Relaxed structures from a DFT study of As on O's site in Sc2O3 (Ia-3)

They can include metastable forms and reference structures, such as a clean host or a free molecule. Learned potentials proposed many of the starting structures, and made any amorphous part.

A periodic cell (AsO47Sc32, charge +7), relaxed in r2SCAN with forces of up to 0.20 eV/Å left:
80
Lattice="0 0 -9.8336 0 9.8336 0 9.8336 0 0" pbc="T T T"
Sc 2.412 2.845 -9.804
Sc 4.888 4.891 -9.817
Sc 9.764 4.93 -9.79
Sc 7.335 7.001 -9.791
Sc 4.998 9.781 -9.828
O 3.549 1.28 -8.979
O 6.297 3.59 -8.871
O 1.293 6.254 -8.924
O 8.423 8.533 -8.912
O 8.913 1.375 -8.543
O 0.873 3.556 -8.532
O 5.801 6.265 -8.518
O 3.93 8.386 -8.482
O 1.232 8.923 -8.49
O 6.22 0.893 -8.449
O 8.489 5.855 -8.386
O 3.561 3.887 -8.241
Sc 5.018 2.415 -7.86
Sc 9.769 7.383 -7.728
Sc 2.772 9.815 -7.712
Sc 1.972 5.041 -7.484
Sc 7.711 9.8 -7.45
Sc 7.005 4.889 -7.377
Sc 4.933 7.26 -7.064
Sc 9.763 2.525 -7.028
O 6.174 8.801 -6.373
O 8.473 3.949 -6.273
O 3.581 5.71 -6.151
O 0.907 6.347 -6.189
O 8.831 8.424 -6.186
O 1.282 0.807 -6.08
O 3.755 1.274 -6.125
O 5.552 3.457 -6.103
O 8.349 1.288 -5.896
O 1.387 3.658 -5.926
O 6.326 6.168 -5.869
Sc 3.321 3.305 -5.746
O 3.34 8.717 -5.712
As 2.564 0.311 -5.028
Sc 7.346 2.809 -4.883
Sc 9.811 4.895 -4.893
Sc 2.429 6.903 -4.896
Sc 7.393 7.602 -4.898
Sc 5.263 9.79 -4.939
Sc 9.463 9.782 -4.946
Sc 5.115 5.132 -4.648
O 1.47 9.135 -4.031
O 6.303 1.284 -3.922
O 3.611 3.727 -3.9
O 8.4 6.111 -3.931
O 3.458 0.857 -3.651
O 8.987 3.372 -3.65
O 3.939 6.396 -3.566
O 5.884 8.402 -3.648
O 1.264 5.972 -3.51
O 8.543 8.816 -3.478
O 6.254 3.929 -3.443
Sc 4.934 2.512 -2.733
Sc 9.727 7.293 -2.684
Sc 2.766 4.949 -2.379
Sc 7.7 4.899 -2.38
Sc 7.029 9.809 -2.393
Sc 4.941 7.348 -2.053
Sc 2.207 9.782 -2.135
Sc 9.746 2.581 -1.972
O 8.542 0.957 -1.422
O 1.247 4.038 -1.35
O 6.173 5.806 -1.355
O 5.827 1.361 -1.277
O 0.97 8.415 -1.326
O 3.682 8.855 -1.317
O 3.931 3.512 -1.236
O 8.833 6.303 -1.239
O 1.359 1.342 -1.021
O 8.41 3.627 -0.898
O 3.522 6.18 -0.881
O 6.328 8.516 -0.935
Sc 7.377 2.081 -0.004
Sc 2.44 7.647 0.001
Sc 9.756 9.817 -0.025

A periodic cell (AsO47Sc32, charge +6, atomic moments summing to 0.8 μB), relaxed in r2SCAN with forces of up to 0.24 eV/Å left:
80
Lattice="0 0 -9.8336 0 9.8336 0 9.8336 0 0" pbc="T T T"
Sc 2.416 2.827 -9.807
Sc 4.894 4.876 -9.813
Sc 9.766 4.92 -9.796
Sc 7.344 6.992 -9.797
Sc 2.441 7.642 -9.816
Sc 4.981 9.771 -9.816
O 3.54 1.266 -8.969
O 6.298 3.576 -8.867
O 1.291 6.236 -8.926
O 8.422 8.531 -8.916
O 8.904 1.364 -8.551
O 6.211 0.89 -8.451
O 0.875 3.546 -8.541
O 5.809 6.261 -8.516
O 3.925 8.376 -8.459
O 1.249 8.894 -8.505
O 8.493 5.846 -8.394
O 3.562 3.897 -8.249
Sc 4.997 2.4 -7.834
Sc 9.77 7.382 -7.736
Sc 2.765 9.809 -7.636
Sc 1.975 5.042 -7.478
Sc 7.007 4.874 -7.372
Sc 7.692 9.793 -7.447
Sc 4.935 7.263 -7.061
Sc 9.783 2.485 -7.033
O 6.152 8.805 -6.358
O 1.2 0.729 -6.283
O 8.484 3.94 -6.274
O 3.819 1.365 -6.176
O 3.576 5.766 -6.153
O 0.912 6.364 -6.189
O 8.809 8.408 -6.198
O 5.571 3.504 -6.109
O 8.341 1.278 -5.899
O 1.388 3.661 -5.929
O 6.334 6.168 -5.869
Sc 3.326 3.316 -5.746
O 3.273 8.859 -5.66
Sc 9.494 9.769 -4.979
As 2.468 0.525 -4.946
Sc 7.347 2.803 -4.886
Sc 9.817 4.908 -4.903
Sc 2.426 6.996 -4.892
Sc 7.375 7.615 -4.895
Sc 5.187 9.791 -4.915
Sc 5.112 5.137 -4.653
O 1.429 9.105 -3.994
O 6.327 1.273 -3.929
O 3.617 3.723 -3.893
O 8.403 6.12 -3.936
O 8.989 3.384 -3.652
O 3.932 6.406 -3.565
O 5.881 8.391 -3.639
O 3.657 0.752 -3.527
O 1.273 5.991 -3.521
O 8.53 8.825 -3.501
O 6.253 3.927 -3.447
Sc 4.924 2.465 -2.738
Sc 9.741 7.325 -2.705
Sc 2.763 4.95 -2.387
Sc 7.71 4.895 -2.395
Sc 7.03 9.799 -2.399
Sc 2.221 9.772 -2.157
Sc 9.756 2.559 -1.992
Sc 4.94 7.35 -2.046
O 8.544 0.946 -1.422
O 1.247 4.029 -1.361
O 6.178 5.801 -1.359
O 5.833 1.349 -1.267
O 8.844 6.306 -1.256
O 0.979 8.404 -1.313
O 3.67 8.825 -1.284
O 3.935 3.504 -1.236
O 1.366 1.33 -1.032
O 8.418 3.613 -0.912
O 3.526 6.161 -0.879
O 6.326 8.51 -0.924
Sc 7.378 2.073 -0.003
Sc 9.77 9.807 -0.026

A periodic cell (AsO47Sc32, charge +7), relaxed in r2SCAN with forces of up to 0.19 eV/Å left:
80
Lattice="0 0 -9.8336 0 9.8336 0 9.8336 0 0" pbc="T T T"
Sc 7.389 2.084 -9.831
Sc 4.914 4.924 -9.821
Sc 9.726 4.886 -9.799
Sc 7.308 6.998 -9.794
Sc 2.416 7.778 -9.821
Sc 9.631 9.693 -9.711
Sc 2.523 2.914 -9.634
O 1.267 6.299 -8.961
O 3.451 1.26 -8.936
O 6.278 3.562 -8.854
O 8.35 8.507 -8.811
O 6.225 0.846 -8.472
O 8.924 1.383 -8.494
O 5.803 6.262 -8.518
O 3.919 8.438 -8.531
O 0.923 3.611 -8.41
O 8.504 5.831 -8.4
O 1.208 8.951 -8.354
O 3.6 3.935 -8.212
Sc 5.047 2.285 -7.866
Sc 9.733 7.372 -7.661
Sc 1.95 5.157 -7.553
Sc 7.015 4.9 -7.374
Sc 2.762 9.768 -7.347
Sc 7.704 9.829 -7.3
Sc 9.784 2.439 -6.958
Sc 4.915 7.398 -7.043
O 8.522 3.918 -6.273
O 6.166 8.922 -6.299
O 3.781 1.611 -6.159
O 3.647 5.718 -6.162
O 0.905 6.224 -6.185
O 5.692 3.593 -6.118
Sc 3.661 3.693 -6.064
O 8.887 8.455 -6.141
O 1.404 0.889 -5.941
O 6.393 6.281 -5.892
O 8.442 1.268 -5.787
O 3.497 8.488 -5.847
O 1.53 3.353 -5.668
Sc 7.307 2.756 -4.884
Sc 2.421 6.95 -4.861
Sc 7.391 7.761 -4.875
Sc 4.928 9.731 -4.899
Sc 9.742 4.919 -4.844
Sc 9.72 9.755 -4.836
As 2.295 1.904 -4.724
Sc 5.28 5.306 -4.613
O 3.337 3.352 -3.999
O 1.339 8.458 -3.962
O 6.218 1.248 -3.946
O 8.376 6.184 -3.932
O 3.44 0.895 -3.731
O 8.79 3.511 -3.627
O 5.803 8.373 -3.619
O 1.059 1.476 -3.489
O 3.898 6.237 -3.514
O 6.141 3.937 -3.433
O 1.218 5.779 -3.446
O 8.525 8.872 -3.443
Sc 4.911 2.417 -2.742
Sc 9.771 7.326 -2.726
Sc 2.121 9.592 -2.566
Sc 7.672 4.932 -2.379
Sc 7.005 9.803 -2.419
Sc 2.704 4.864 -2.343
Sc 9.648 2.556 -2.158
Sc 4.872 7.356 -2.037
O 8.634 0.952 -1.365
O 6.143 5.835 -1.362
O 3.605 8.907 -1.424
O 5.852 1.369 -1.268
O 1.252 3.711 -1.276
O 0.911 8.614 -1.253
O 3.93 3.496 -1.216
O 8.856 6.299 -1.23
O 8.37 3.637 -0.92
O 3.433 6.175 -0.857
O 6.282 8.521 -0.927
Sc 4.911 9.775 -0.02

A periodic cell (AsO47Sc32, charge +6, atomic moments summing to 0.9 μB), relaxed in r2SCAN with forces of up to 0.25 eV/Å left:
80
Lattice="0 0 -9.8336 0 9.8336 0 9.8336 0 0" pbc="T T T"
Sc 7.396 2.09 -9.828
Sc 4.923 4.936 -9.805
Sc 9.745 4.891 -9.797
Sc 7.319 7 -9.785
Sc 2.424 7.753 -9.791
Sc 2.521 2.91 -9.665
Sc 9.643 9.697 -9.719
O 3.438 1.254 -8.977
O 6.301 3.586 -8.862
O 1.285 6.268 -8.936
O 8.36 8.514 -8.818
O 6.226 0.858 -8.477
O 8.917 1.369 -8.495
O 0.902 3.575 -8.473
O 5.808 6.281 -8.504
O 3.929 8.437 -8.513
O 8.501 5.825 -8.401
O 1.213 8.944 -8.361
O 3.585 3.908 -8.22
Sc 5.042 2.317 -7.865
Sc 9.743 7.362 -7.669
Sc 1.944 5.09 -7.487
Sc 6.985 4.903 -7.352
Sc 2.788 9.772 -7.364
Sc 7.684 9.822 -7.307
Sc 9.765 2.47 -6.983
Sc 4.89 7.359 -7.009
O 3.911 1.483 -6.255
O 8.495 3.925 -6.285
O 6.154 8.892 -6.3
O 3.607 5.663 -6.156
O 0.892 6.28 -6.189
O 5.677 3.563 -6.134
O 8.837 8.424 -6.15
O 1.349 0.861 -5.983
Sc 3.577 3.545 -5.94
O 8.435 1.264 -5.797
O 1.443 3.571 -5.829
O 6.326 6.244 -5.846
O 3.491 8.49 -5.84
Sc 7.305 2.775 -4.898
Sc 9.761 4.931 -4.877
Sc 2.422 6.951 -4.88
Sc 7.34 7.728 -4.869
Sc 4.927 9.782 -4.937
Sc 9.668 9.705 -4.848
As 2.182 1.74 -4.667
Sc 5.17 5.226 -4.579
O 6.215 1.278 -3.952
O 1.323 8.445 -3.976
O 3.638 3.717 -3.941
O 8.389 6.191 -3.934
O 3.448 0.913 -3.654
O 8.846 3.505 -3.645
O 5.802 8.436 -3.607
O 1.23 5.781 -3.459
O 3.902 6.369 -3.507
O 0.952 1.312 -3.44
O 6.234 3.946 -3.424
O 8.5 8.852 -3.446
Sc 4.938 2.482 -2.739
Sc 9.766 7.312 -2.743
Sc 2.126 9.529 -2.548
Sc 2.748 4.899 -2.362
Sc 7.702 4.944 -2.388
Sc 6.997 9.822 -2.427
Sc 9.655 2.556 -2.143
Sc 4.901 7.385 -2.027
O 8.628 0.951 -1.359
O 6.162 5.843 -1.358
O 3.609 8.891 -1.39
O 5.86 1.384 -1.266
O 1.274 3.723 -1.327
O 3.959 3.521 -1.196
O 8.87 6.31 -1.226
O 0.918 8.574 -1.248
O 8.384 3.641 -0.928
O 6.304 8.539 -0.916
O 3.463 6.186 -0.848
Sc 4.917 9.788 -0.013

A periodic cell (AsO47Sc32, charge +2, atomic moments summing to 0.7 μB), relaxed in r2SCAN with forces of up to 0.24 eV/Å left:
80
Lattice="0 0 -9.8336 0 9.8336 0 9.8336 0 0" pbc="T T T"
Sc 7.304 2.07 -9.793
Sc 2.494 2.817 -9.827
Sc 0.005 4.98 -9.793
Sc 7.362 7.026 -9.827
Sc 2.47 7.715 -9.832
Sc 9.82 9.766 -9.802
O 3.523 1.281 -8.913
O 6.303 3.616 -8.88
O 1.384 6.237 -8.91
O 8.432 8.529 -8.898
O 8.897 1.382 -8.551
O 0.925 3.515 -8.596
O 5.865 6.29 -8.552
O 3.976 8.429 -8.557
O 6.194 0.907 -8.456
O 3.642 3.972 -8.46
O 8.547 5.853 -8.414
O 1.282 8.895 -8.414
Sc 4.938 2.453 -7.773
Sc 9.825 7.358 -7.745
Sc 7.043 4.898 -7.376
Sc 2.17 4.985 -7.446
Sc 2.824 9.81 -7.384
Sc 7.68 9.799 -7.393
Sc 0.027 2.445 -7.061
Sc 4.927 7.366 -7.046
O 4.093 1.332 -6.283
O 8.568 3.924 -6.257
O 3.658 5.863 -6.3
O 6.186 8.873 -6.288
O 1.337 0.945 -6.24
O 5.841 3.506 -6.203
O 0.957 6.361 -6.204
O 8.812 8.338 -6.243
O 1.502 3.725 -6.032
O 8.432 1.218 -5.891
O 6.335 6.186 -5.879
O 3.517 8.533 -5.869
Sc 2.734 2.329 -5.172
Sc 9.785 9.594 -5.058
Sc 7.304 2.736 -4.972
Sc 0.067 4.97 -4.982
Sc 4.979 4.966 -4.897
Sc 2.498 7.032 -4.91
Sc 7.33 7.67 -4.894
Sc 4.888 9.79 -4.906
O 6.264 1.257 -3.979
As 0.501 2.077 -3.958
O 3.614 3.692 -3.994
O 8.458 6.12 -3.977
O 1.397 8.597 -3.964
O 3.481 1.021 -3.601
O 9.031 3.335 -3.565
O 3.991 6.32 -3.619
O 5.843 8.425 -3.619
O 8.54 8.832 -3.554
O 6.297 3.934 -3.536
O 1.3 5.859 -3.54
Sc 4.913 2.451 -2.809
Sc 0.003 7.352 -2.792
Sc 2.804 4.914 -2.454
Sc 7.031 9.814 -2.464
Sc 7.705 4.939 -2.416
Sc 2.154 9.784 -2.41
Sc 4.923 7.362 -2.102
Sc 9.748 2.492 -1.625
O 6.21 5.844 -1.411
O 3.628 8.895 -1.418
O 8.493 0.899 -1.308
O 5.827 1.372 -1.299
O 3.983 3.528 -1.304
O 1.284 4.026 -1.335
O 8.882 6.327 -1.281
O 0.954 8.418 -1.278
O 1.402 1.262 -0.949
O 3.531 6.203 -0.935
O 6.303 8.533 -0.941
O 8.355 3.686 -0.842
Sc 4.928 4.915 -0.006
Sc 4.912 9.817 -0.01

A periodic cell (AsO47Sc32, charge +7), relaxed in r2SCAN with forces of up to 0.30 eV/Å left:
80
Lattice="0 0 -9.8336 0 9.8336 0 9.8336 0 0" pbc="T T T"
Sc 4.923 4.93 -9.82
Sc 9.731 4.876 -9.789
Sc 7.311 6.995 -9.788
Sc 9.624 9.688 -9.717
Sc 2.537 2.915 -9.63
O 1.263 6.304 -8.984
O 3.453 1.258 -8.926
O 6.288 3.569 -8.854
O 8.349 8.503 -8.808
O 6.219 0.856 -8.461
O 8.919 1.378 -8.498
O 5.81 6.265 -8.503
O 3.92 8.42 -8.538
O 0.947 3.619 -8.379
O 8.499 5.819 -8.393
O 1.203 8.933 -8.375
O 3.619 3.945 -8.22
Sc 5.052 2.315 -7.859
Sc 9.725 7.357 -7.662
Sc 1.996 5.192 -7.587
Sc 2.76 9.739 -7.386
Sc 7.002 4.9 -7.349
Sc 7.686 9.815 -7.3
Sc 9.762 2.434 -6.976
Sc 4.907 7.376 -7.022
O 8.528 3.913 -6.271
O 6.152 8.909 -6.286
O 3.63 5.726 -6.175
O 0.915 6.201 -6.199
O 3.696 1.604 -6.145
O 5.688 3.544 -6.131
O 8.852 8.42 -6.14
O 1.34 0.814 -6.014
Sc 3.646 3.694 -6.013
O 8.427 1.256 -5.795
O 6.342 6.24 -5.841
O 3.489 8.504 -5.844
O 1.545 3.283 -5.582
Sc 7.314 2.758 -4.881
Sc 2.42 6.956 -4.866
Sc 7.359 7.728 -4.861
Sc 4.929 9.735 -4.89
As 2.235 1.783 -4.832
Sc 9.746 4.922 -4.839
Sc 9.674 9.721 -4.836
Sc 5.214 5.251 -4.54
O 6.207 1.258 -3.95
O 3.557 3.606 -3.995
O 1.329 8.461 -3.972
O 8.396 6.182 -3.929
O 3.414 0.984 -3.738
O 8.819 3.509 -3.63
O 5.797 8.406 -3.604
O 1.026 1.427 -3.547
O 1.225 5.783 -3.451
O 3.894 6.325 -3.504
O 6.21 3.934 -3.416
O 8.504 8.851 -3.436
Sc 4.916 2.466 -2.754
Sc 9.774 7.324 -2.723
Sc 2.115 9.592 -2.575
Sc 2.732 4.871 -2.367
Sc 7.697 4.934 -2.374
Sc 6.997 9.815 -2.417
Sc 9.667 2.549 -2.167
Sc 4.882 7.376 -2.022
O 8.638 0.953 -1.371
O 6.155 5.843 -1.367
O 3.607 8.935 -1.431
O 5.853 1.381 -1.268
O 1.269 3.7 -1.279
O 0.913 8.626 -1.267
O 3.941 3.503 -1.203
O 8.872 6.299 -1.217
O 8.389 3.629 -0.923
O 3.451 6.186 -0.853
O 6.291 8.533 -0.913
Sc 7.386 2.088 -0.004
Sc 2.417 7.78 -0.008
Sc 4.917 9.79 -0.015

A periodic cell (AsO95Sc64, charge +2, atomic moments summing to 0.7 μB), relaxed in r2SCAN:
160
Lattice="-9.8336 -9.8336 0 -9.8336 0 -9.8336 0 -9.8336 -9.8336" pbc="T T T"
O -11.225 -11.109 -18.752
O -13.813 -13.349 -18.399
O -16.028 -15.685 -18.309
Sc -11.971 -9.84 -17.257
Sc -12.65 -14.744 -17.21
Sc -14.747 -12.268 -16.883
Sc -9.793 -7.375 -16.906
O -16.016 -13.779 -16.161
O -15.564 -18.338 -16.123
O -10.841 -11.305 -16.093
O -13.473 -10.755 -16.148
O -8.485 -8.883 -16.102
O -13.844 -16.126 -16.043
O -18.154 -15.944 -15.882
O -13.347 -13.446 -15.713
O -11.208 -8.594 -15.725
Sc -16.93 -17.338 -15.031
Sc -9.871 -10.055 -14.911
Sc -12.312 -16.859 -14.755
Sc -17.18 -12.623 -14.754
Sc -14.708 -14.688 -14.744
Sc -9.849 -14.739 -14.748
Sc -12.34 -11.955 -14.739
O -13.411 -18.385 -13.813
O -16.086 -15.968 -13.834
O -11.238 -13.457 -13.809
O -8.437 -11.047 -13.796
O -13.352 -8.56 -13.819
As -9.308 -7.731 -13.763
O -10.779 -16.142 -13.475
O -15.69 -13.332 -13.455
O -13.821 -11.226 -13.458
O -13.458 -15.691 -13.354
O -18.366 -13.833 -13.374
O -8.546 -13.776 -13.352
O -11.123 -10.78 -13.398
O -6.365 -8.806 -13.443
O -10.626 -6.492 -13.387
Sc -14.763 -17.195 -12.648
Sc -9.848 -12.294 -12.628
Sc -11.944 -14.752 -12.296
Sc -16.861 -14.742 -12.281
Sc -12.638 -9.844 -12.293
Sc -2.812 -9.833 -12.3
Sc -7.683 -9.87 -12.227
Sc -11.959 -4.881 -12.247
Sc -9.836 -17.209 -11.963
Sc -14.751 -12.292 -11.932
Sc -4.91 -12.296 -11.945
Sc -9.921 -7.34 -11.421
O -8.542 -15.689 -11.263
O -6.201 -10.758 -11.253
O -11.129 -18.726 -11.243
O -13.467 -13.819 -11.223
O -16.04 -10.774 -11.228
O -10.783 -13.344 -11.122
O -18.724 -11.236 -11.122
O -8.891 -11.229 -11.111
O -11.172 -8.932 -11.124
O -13.827 -8.453 -11.127
O -3.994 -8.437 -11.136
O -5.865 -6.307 -11.125
O -8.551 -5.802 -11.137
O -10.774 -3.506 -11.114
O -11.23 -16.036 -10.787
O -16.147 -13.463 -10.766
O -6.302 -13.451 -10.775
O -13.351 -11.131 -10.773
O -3.534 -11.116 -10.776
O -8.429 -8.561 -10.741
O -11.314 -6.134 -10.658
Sc -7.375 -16.864 -9.871
Sc -9.836 -14.759 -9.86
Sc -2.458 -7.717 -9.857
Sc -14.741 -14.747 -9.831
Sc -12.304 -12.657 -9.83
Sc -17.201 -11.936 -9.841
Sc -7.375 -11.944 -9.827
Sc -14.761 -9.851 -9.847
Sc -9.856 -9.904 -9.775
Sc -4.909 -9.821 -9.833
Sc -12.371 -7.765 -9.774
Sc -7.334 -6.994 -9.791
Sc -9.822 -4.833 -9.769
Sc -12.296 -2.785 -9.83
O -8.464 -13.437 -8.94
O -11.245 -11.142 -8.868
O -16.146 -8.546 -8.917
O -6.306 -8.539 -8.895
O -13.371 -6.202 -8.89
O -3.519 -6.21 -8.891
O -8.423 -3.614 -8.869
O -8.891 -16.142 -8.604
O -5.862 -11.216 -8.563
O -0.939 -8.431 -8.559
O -13.807 -13.374 -8.533
O -15.681 -11.242 -8.546
O -3.633 -8.894 -8.457
O -10.771 -8.442 -8.536
O -8.909 -6.306 -8.536
O -11.116 -13.836 -8.434
O -8.55 -10.786 -8.421
O -13.469 -8.919 -8.436
O -6.2 -5.847 -8.424
O -11.128 -3.947 -8.422
O -8.548 -0.923 -8.434
Sc -14.731 -7.365 -7.777
Sc -9.851 -12.3 -7.723
Sc -4.917 -7.379 -7.729
Sc -9.822 -2.463 -7.75
Sc -7.67 -14.676 -7.475
Sc -16.832 -9.859 -7.4
Sc -7.032 -9.822 -7.37
Sc -2.787 -4.93 -7.377
Sc -11.952 -9.843 -7.34
Sc -7.72 -4.916 -7.342
Sc -9.844 -7.372 -7.01
Sc -4.909 -2.476 -7.02
O -13.464 -10.795 -6.287
O -8.551 -8.89 -6.309
O -11.139 -5.85 -6.311
O -1.247 -5.896 -6.259
O -6.198 -3.987 -6.286
O -8.878 -13.326 -6.216
O -10.78 -11.239 -6.193
O -5.857 -8.431 -6.206
O -3.96 -6.334 -6.205
O -8.889 -3.495 -6.195
O -6.312 -11.107 -5.866
O -3.506 -3.65 -5.856
O -6.316 -1.303 -5.859
O -11.24 -8.551 -5.841
O -8.447 -6.193 -5.841
Sc -9.747 -14.7 -4.989
Sc -2.506 -7.078 -4.97
Sc -12.285 -11.967 -4.909
Sc -9.832 -9.84 -4.913
Sc -4.931 -9.833 -4.919
Sc -7.377 -7.72 -4.915
Sc -4.899 -4.918 -4.91
Sc -7.363 -2.807 -4.908
Sc -4.932 -0.036 -4.908
O -8.439 -11.13 -3.978
O -6.281 -6.202 -3.985
O -1.365 -3.704 -3.983
O -8.897 -8.446 -3.637
O -5.84 -3.526 -3.628
O -3.983 -1.403 -3.626
O -11.125 -10.806 -3.517
O -6.205 -8.887 -3.522
O -3.542 -5.885 -3.541
Sc -9.819 -12.299 -2.811
Sc -4.911 -7.382 -2.813
Sc -7.724 -9.835 -2.466
Sc -7.021 -4.915 -2.469
O -3.618 -3.971 -1.418
O -5.838 -6.298 -1.308
O -8.442 -8.548 -0.957
Sc -9.831 -9.825 -0.021
Sc -4.917 -4.911 -0.014

A periodic cell (AsO95Sc64, charge +7), relaxed in r2SCAN:
160
Lattice="-9.8336 -9.8336 0 -9.8336 0 -9.8336 0 -9.8336 -9.8336" pbc="T T T"
O -11.244 -11.139 -18.721
O -13.838 -13.391 -18.391
O -16.052 -15.752 -18.081
Sc -12.63 -14.759 -17.257
Sc -11.964 -9.841 -17.244
Sc -14.731 -12.242 -16.912
Sc -9.87 -7.396 -16.863
O -13.475 -10.761 -16.166
O -15.846 -18.045 -16.008
O -13.959 -16.052 -15.978
Sc -15.973 -15.951 -15.968
O -15.984 -13.943 -16.037
O -10.765 -11.213 -16.043
O -13.251 -13.38 -15.774
O -8.392 -8.953 -15.834
O -11.18 -8.57 -15.689
O -18.098 -16.324 -15.561
Sc -12.269 -11.886 -14.763
Sc -9.929 -9.923 -14.76
Sc -12.272 -16.907 -14.732
Sc -17.222 -12.674 -14.721
As -7.489 -7.937 -14.619
Sc -14.332 -14.368 -14.491
O -16.293 -16.311 -13.894
O -8.477 -11.186 -13.862
O -13.42 -18.406 -13.829
O -11.3 -13.478 -13.799
O -13.363 -8.593 -13.827
O -6.351 -8.944 -13.598
O -10.807 -16.181 -13.461
O -13.827 -11.299 -13.482
O -10.814 -6.315 -13.516
O -18.395 -13.885 -13.351
O -15.715 -13.429 -13.408
O -8.734 -8.346 -13.37
O -13.48 -15.731 -13.303
O -8.585 -13.837 -13.348
O -11.117 -10.778 -13.345
Sc -14.725 -17.253 -12.639
Sc -9.879 -12.357 -12.646
Sc -7.69 -10.082 -12.457
Sc -11.918 -14.788 -12.252
Sc -12.654 -9.858 -12.311
Sc -2.801 -9.872 -12.292
Sc -12.008 -4.897 -12.314
Sc -16.912 -14.793 -12.245
Sc -4.92 -12.34 -11.963
Sc -9.99 -7.258 -12.034
Sc -9.834 -17.252 -11.946
Sc -14.773 -12.292 -11.908
O -13.477 -13.835 -11.259
O -6.208 -10.764 -11.321
O -10.988 -8.885 -11.261
O -11.136 -18.751 -11.22
O -8.561 -15.729 -11.196
O -8.901 -11.067 -11.162
O -16.044 -10.806 -11.224
O -4.005 -8.467 -11.152
O -5.858 -6.323 -11.168
O -8.552 -6.078 -11.214
O -10.775 -13.365 -11.12
O -18.736 -11.248 -11.102
O -13.759 -8.471 -11.127
O -10.794 -3.55 -11.129
O -11.241 -16.067 -10.771
O -16.195 -13.513 -10.773
O -13.342 -11.154 -10.798
O -3.547 -11.144 -10.792
O -11.273 -6.194 -10.815
O -6.326 -13.465 -10.746
Sc -14.722 -14.767 -9.854
Sc -9.901 -14.793 -9.873
Sc -7.378 -11.889 -9.88
Sc -14.742 -9.908 -9.883
Sc -4.917 -9.848 -9.859
Sc -12.242 -7.755 -9.878
Sc -7.397 -16.909 -9.835
Sc -12.333 -12.695 -9.843
Sc -17.232 -11.977 -9.831
Sc -10.003 -9.986 -9.755
Sc -2.476 -7.746 -9.843
Sc -9.862 -4.928 -9.823
Sc -12.303 -2.811 -9.846
Sc -7.29 -6.908 -9.715
O -8.515 -13.39 -9.026
O -6.457 -8.59 -9.02
O -11.288 -11.175 -8.873
O -16.079 -8.582 -8.892
O -13.354 -6.268 -8.899
O -3.536 -6.233 -8.907
O -8.478 -3.645 -8.899
O -13.824 -13.394 -8.564
O -15.701 -11.254 -8.553
O -5.89 -11.237 -8.583
O -10.749 -8.49 -8.562
O -8.893 -16.079 -8.484
O -8.606 -10.792 -8.466
O -13.398 -8.994 -8.493
O -3.668 -8.917 -8.468
O -0.934 -8.436 -8.531
O -8.904 -6.327 -8.54
O -11.138 -4.01 -8.46
O -11.133 -13.834 -8.441
O -6.193 -5.854 -8.428
O -8.56 -0.91 -8.379
Sc -14.591 -7.549 -7.911
Sc -9.903 -12.308 -7.711
Sc -4.909 -7.402 -7.713
Sc -9.849 -2.484 -7.732
Sc -7.847 -14.546 -7.64
Sc -16.842 -9.911 -7.412
Sc -7.082 -9.854 -7.376
Sc -2.811 -4.947 -7.389
Sc -11.928 -9.865 -7.324
Sc -7.767 -4.922 -7.346
Sc -9.838 -7.403 -7.016
Sc -4.927 -2.516 -7.043
O -13.469 -10.79 -6.334
O -8.573 -8.927 -6.302
O -11.195 -5.902 -6.304
O -1.225 -5.895 -6.336
O -6.227 -4.004 -6.318
O -8.867 -13.452 -6.249
O -10.775 -11.268 -6.195
O -5.89 -8.486 -6.247
O -3.974 -6.351 -6.223
O -8.932 -3.551 -6.206
O -6.326 -11.202 -5.891
O -3.534 -3.664 -5.87
O -6.303 -1.291 -5.87
O -11.251 -8.575 -5.843
O -8.481 -6.224 -5.847
Sc -4.851 -0.103 -4.95
Sc -12.294 -11.992 -4.925
Sc -9.829 -9.863 -4.89
Sc -4.956 -9.857 -4.926
Sc -7.392 -7.743 -4.911
Sc -2.511 -7.068 -4.943
Sc -4.941 -4.951 -4.915
Sc -9.867 -4.947 -4.92
Sc -0.04 -4.909 -4.899
Sc -7.378 -2.873 -4.947
O -8.439 -11.176 -3.97
O -6.329 -6.232 -3.95
O -1.383 -3.664 -4.005
O -4.001 -1.417 -3.657
O -8.901 -8.479 -3.617
O -5.885 -3.551 -3.629
O -11.135 -10.818 -3.519
O -6.211 -8.924 -3.53
O -3.648 -5.896 -3.541
Sc -9.843 -12.304 -2.785
Sc -4.934 -7.404 -2.797
Sc -7.728 -9.857 -2.455
Sc -7.056 -4.949 -2.45
O -3.662 -4.009 -1.391
O -5.872 -6.348 -1.223
O -8.438 -8.57 -0.91
Sc -4.92 -4.916 -0.022
Sc -0.018 -0.024 -0.011
